First-principles data

crystal  symmetry  system  theory  remark  cell volume per atom [Å^3/atom]  measured
ordered Si₀.₁Ge₀.₉  #119  -  optPBE-vdW  -  23.7  -
InZn₂Lu  #225  -  TM  -  18.7  -
BeSe  #136  -  DFT-PBEsol  -  17.7  -
NaSbO₂  #15  -  DFT-PBEsol  -  15.2  -
Al₄NP₃  #156  -  DFT (LDA)  -  17.4  -
GaAl₃InCuSe₈  #160  -  SevenNet-0 (machine-learned potential)  -  22.6  -
ordered Al₀.₅Ga₀.₅P₀.₂₅As₀.₅Sb₀.₂₅  #1  -  GFN1-xTB (tight binding)  -  23.5  -
Ba4Se3Te  I4/mmm  +1% uniaxial strain along [110]  PET-MAD-S 1.6+D3(BJ) (machine-learned potential)  -  37.8  -
ordered BiPTe₂I₀.₅Br₁.₅  #8  -  r2SCAN+D3(BJ)  -  32.7  -
Zr₃SeS₅  #146  -0.5% (0001) biaxial strain  r2SCAN+D3(BJ)  -  23.1  -
Sn₂Pb₂MgSe₅  #160  -  DFT-PBEsol  -  26.0  -
Ta3NbCo4Ge4  P-43m  -0.5% uniaxial strain along [110]  HSE12  -  14.8  -
ordered NaBa₀.₅Sr₀.₅Sb  #115  -  DFT-HSE06  -  39.2  -
Ga₃Ru₄Mn  #166  -  PET-OMat-S (machine-learned potential)  not the ground state  13.7  -
sphalerite-type CdSe  -  -  DFT-r2SCAN  -  28.9  CdSe (P63mc): volume = 28.05 Å³/atom (diffraction)
TiSi  #123  -  OFR2  -  15.2  -